ScYN2 [Pmmn, #59], -0.75% (001) biaxial strain | r²SCAN (remark: without LO-TO splitting) | highest zone-center phonon frequency: 594 cm-1
RuSrBa2O6 [I4/m, #87] | r²SCAN (remark: not the ground state; without LO-TO splitting) | highest zone-center phonon frequency: 737 cm-1
Sr2InTaO6 [Fm-3m], on the lattice of Sr2FeTaO6 | PET-OMat-S (machine-learned potential) (remark: without LO-TO splitting) | highest zone-center phonon frequency: 988 cm-1
Cu2TeBr6 [R-3, #148] | r²SCAN+D3(BJ) (remark: without LO-TO splitting) | highest zone-center phonon frequency: 205 cm-1
ordered Ge0.5Si0.5C [P-6m2, #187], +0.5% uniaxial deformation along [11-20] | GFN1-xTB (tight binding) (remark: without LO-TO splitting) | highest zone-center phonon frequency: 876 cm-1
ordered Cd0.5Zn0.5GeSb2 [I-4, #82] | LDA (remark: without LO-TO splitting) | highest zone-center phonon frequency: 224 cm-1
Ga3Ag2Ta [P4mm, #99], in the unit cell of TaAg2Al3 | GGA-PBEsol (remark: without LO-TO splitting) | highest zone-center phonon frequency: 211 cm-1
ZnAuPdLa [R3m, #160] | SevenNet-l3i5 (machine-learned potential) (remark: without LO-TO splitting) | highest zone-center phonon frequency: 171 cm-1
NiScSi [P-62m, #189] | GGA-PBEsol (remark: without LO-TO splitting) | highest zone-center phonon frequency: 352 cm-1
Ca3GeO [Imma, #74], +2.25% (001) biaxial strain | HSE06 (remark: without LO-TO splitting) | highest zone-center phonon frequency: 369 cm-1
CuIn [P63/mmc, #194] | HSE06 (remark: without LO-TO splitting) | highest zone-center phonon frequency: 241 cm-1
Zn2CdRbKSe4 [Cm, #8], in the unit cell of KRbMgZn2Se4 | GGA-PBEsol (remark: without LO-TO splitting) | highest zone-center phonon frequency: 237 cm-1
Al4NAs2Bi [I-4, #82] | GGA-PBEsol (remark: without LO-TO splitting) | highest zone-center phonon frequency: 544 cm-1
La2ZnPtO6 [R-3] | r²SCAN (remark: without LO-TO splitting) | highest zone-center phonon frequency: 662 cm-1
Hf4BN3 [Pm-3m, #221] | r²SCAN (remark: without LO-TO splitting) | highest zone-center phonon frequency: 624 cm-1
ordered BeZnS0.5Te1.5 [Pmm2, #25] | HSE06 (remark: without LO-TO splitting) | highest zone-center phonon frequency: 522 cm-1
AuPtRhSc [Pmmm, #47] | r²SCAN (remark: without LO-TO splitting) | highest zone-center phonon frequency: 228 cm-1
Sc2AlN3 [C2/m] | GGA-PBEsol (remark: without LO-TO splitting) | highest zone-center phonon frequency: 737 cm-1
AuLa2Si [Amm2, #38] | SevenNet-0 (machine-learned potential) (remark: without LO-TO splitting) | highest zone-center phonon frequency: 194 cm-1
kesterite ZnCu2GeS4 | r²SCAN (remark: without LO-TO splitting) | highest zone-center phonon frequency: 367 cm-1
Sn2Se5 [C2/m, #12] | PET-MAD-S 1.6 (machine-learned potential) (remark: without LO-TO splitting) | highest zone-center phonon frequency: 233 cm-1
ordered InP0.8Sb0.2 [R3m, #160] | GGA-PBEsol (remark: without LO-TO splitting) | highest zone-center phonon frequency: 318 cm-1
NbIr3 [Pm-3m], +3% uniaxial strain along [111] | GGA-PBEsol (remark: without LO-TO splitting) | highest zone-center phonon frequency: 182 cm-1
Ti5HfC6 [P-3m1, #164] | GGA-PBEsol (remark: without LO-TO splitting) | highest zone-center phonon frequency: 723 cm-1
3R-WS2 [R3m, #160] | GFN1-xTB (tight binding) (remark: doubtful: it relaxed to a cell whose proportions differ from the given one's by over 8%; without LO-TO splitting) | highest zone-center phonon frequency: 445 cm-1; vs experiment: WS2 (P63/mmc): highest zone-centre phonon 438.3 cm⁻¹ (powder, 300 K, infrared reflectance)
Al6PSb5 [P3m1, #156] | GGA-PBEsol (remark: without LO-TO splitting) | highest zone-center phonon frequency: 413 cm-1
chalcopyrite CuBSe2 [I-42d] | GGA-PBEsol (remark: without LO-TO splitting) | highest zone-center phonon frequency: 584 cm-1
Zn4BeSeTe4 [R3m, #160] | PET-OMAD-S+D3(BJ) (machine-learned potential) (remark: without LO-TO splitting) | highest zone-center phonon frequency: 495 cm-1
Ta2NbWCu2 [Cmmm] | HSE06 (remark: without LO-TO splitting) | highest zone-center phonon frequency: 241 cm-1
ZnAg2Cl4 [I-42m, #121] | GGA-PBEsol (remark: without LO-TO splitting) | highest zone-center phonon frequency: 286 cm-1
LuGe2NbO8 [I-4, #82] | r²SCAN (remark: without LO-TO splitting) | highest zone-center phonon frequency: 794 cm-1
IrNaS2 [P-3m1, #164] | HSE06 (remark: without LO-TO splitting) | highest zone-center phonon frequency: 350 cm-1